TiSnSe2Te2 [C2/m] | DFT-PBEsol | elastic Debye temperature: 169.7 K
rhombohedral Sb₃Se₂ [R3̄m, No. 166], -3.6% biaxial strain in the (0001) plane | DFT-HSE06 | density of states within about 0.2 eV of the Fermi level: 0.495 states/eV per atom | mean in-plane stress, positive in tension: -2.674 GPa
monoclinic Ca₂ZnCd₃Ga₂Al₂ [C2, No. 5] | DFT-PBEsol | bulk modulus: 60 GPa
cubic Cr₃Ge [Pm3̄n, No. 223] | PBEsol+SOC | density of states within about 0.2 eV of the Fermi level: 0.760 states/eV per atom
Cu2GaAsSe4 [I-42m] | DFT-r2SCAN | formation energy: -0.3 eV per atom
WMo7 [Cmmm] | r2SCAN+D3(BJ)-ATM | volume: 16 Å³ per atom
tetragonal ScTi₂Al₄ [I4/mmm, No. 139] | DFT-r2SCAN | resistivity from phonons at 300 K (in the basal plane): 34.36 μΩ cm | resistivity from phonons at 300 K (along c): 21.76 μΩ cm | electron-phonon coupling constant λ: 0.350 | electrons' mean free path at 300 K: 5.259 nm
orthorhombic HfZr₂TiO₈ [Imm2, No. 44] | HSE12 | computed smallest direct gap: 4.867 eV
trigonal Nb₃V₃C₂N₄ [P3m1, No. 156] | N12 | volume: 10 Å³ per atom
hexagonal ordered Mg₀.₇₅Hg₀.₂₅O [P6̄m2, No. 187] | DFT-HSE06 | formation energy: -2.0 eV per atom
cubic TiRh₃ [Pm3̄m, No. 221] | optB88-vdW | volume: 14 Å³ per atom; vs experimental value: volume 13.96 Å³/atom (diffraction)
tetragonal SrCuPtGa₂ [I4̄m2, No. 119] | DFT-HSE06 | formation energy: -0.6 eV per atom
TaMo [Fd-3m] | LAK | density of states within about 0.2 eV of the Fermi level: 0.780 states/eV per atom | mean Fermi velocity: 6.145 10⁵ m/s
tetragonal CaNiCN [P4/nmm, No. 129] | MACE-MPA-0 (machine-learned potential) | formation energy: -0.6 eV per atom
Cu2AuZn3 [P4/mmm] | DFT-HSE06 | computed band gap: 0.0 eV
tetragonal Hf₄CoSi [I422, No. 97] | MACE-MPA-0 (machine-learned potential) | shear modulus (Hill average): 58.93 GPa | Young's modulus (Hill average): 155.6 GPa | elastic constant C11: 218.0 GPa | elastic constant C12: 124.2 GPa | elastic constant C13: 100.5 GPa | elastic constant C33: 211.3 GPa
Rb2AgRhF6 [Fm-3m] | DFT-PBEsol (remark: without LO-TO splitting) | highest zone-center phonon: 504 cm⁻¹
orthorhombic Cs₂Rb₂K₃NaS₄ [Fmm2, No. 42] | PET-OMat-S (machine-learned potential) | formation energy: -1.0 eV per atom
tetragonal CaMg₅N₂Bi₂ [I4/mmm, No. 139] | PET-OMAD-S (machine-learned potential) | shear modulus (Hill average): 53.02 GPa | Young's modulus (Hill average): 127.5 GPa | highest zone-centre vibration of the computed cell: 436.4 cm⁻¹ | Poisson's ratio (Hill average): 0.202 | longitudinal speed of sound in a polycrystal: 5.019 km/s | transverse speed of sound in a polycrystal: 3.066 km/s
monoclinic Sr₂HfZrO₆ [Pm, No. 6] | DFT-PBEsol | shear modulus (Hill average): 30.33 GPa | Young's modulus (Hill average): 79.99 GPa | Poisson's ratio (Hill average): 0.318 | longitudinal speed of sound in a polycrystal: 4.809 km/s | transverse speed of sound in a polycrystal: 2.482 km/s
trigonal CsKCd₂As₂ [P3̄m1, No. 164] | DFT-PBEsol | shear modulus (Hill average): 17.36 GPa | Young's modulus (Hill average): 43.14 GPa | elastic constant C11: 78.82 GPa | elastic constant C12: 32.80 GPa | elastic constant C13: 9.24 GPa | elastic constant C33: 30.09 GPa
tetragonal TaW₂Mo₃ [P4/mmm, No. 123] | DFT-HSE06 (remark: without LO-TO splitting) | highest zone-center phonon: 276 cm⁻¹
trigonal MgLaNi₂P₂ [P3̄m1, No. 164], -1.5% biaxial strain in the (11-20) plane | DFT-r2SCAN | strain normal to the (11-20) plane: 1.062 %
PtIn2 [Fm-3m] | SCAN+rVV10 | density of states within about 0.2 eV of the Fermi level: 0.356 states/eV per atom | mean Fermi velocity: 11.86 10⁵ m/s
orthorhombic Ga₅AlP₄Sb₂ [Pmm2, No. 25], -0.75% biaxial strain in the (001) plane | DFT-r2SCAN | volume: 23 Å³ per atom
orthorhombic SrCu₂O₃ [Cmmm, No. 65] | BLYP | lowest optical phonon at the zone centre (negative if imaginary): 40.86 cm⁻¹
B3 BeSe | DFT-r2SCAN | volume: 17 Å³ per atom
AgGaSe2O8 [C2/m] | TASK | computed band gap: 2.4 eV
tetragonal ordered Mg₀.₅Zn₀.₅Sr [P4/mmm, No. 123] | vdW-DF2 | elastic Debye temperature: 204.4 K
tetragonal MoNi₂Cu [P4/mmm, No. 123] | DFT-HSE06 | density of states within about 0.2 eV of the Fermi level: 0.406 states/eV per atom
tetragonal ordered CdS₀.₅Se₀.₅ [I4₁/amd, No. 141], +1.5% biaxial strain in the (001) plane, other dimensions held | CHGNet 0.3.0 (machine-learned potential) | energy relative to the unstrained cell: 3.470 meV/atom | mean in-plane stress, positive in tension: 1.465 GPa
tetragonal HfAlSe [P4/nmm, No. 129], on the lattice of HfGaSe | DFT-HSE06 | computed band gap: 0.0 eV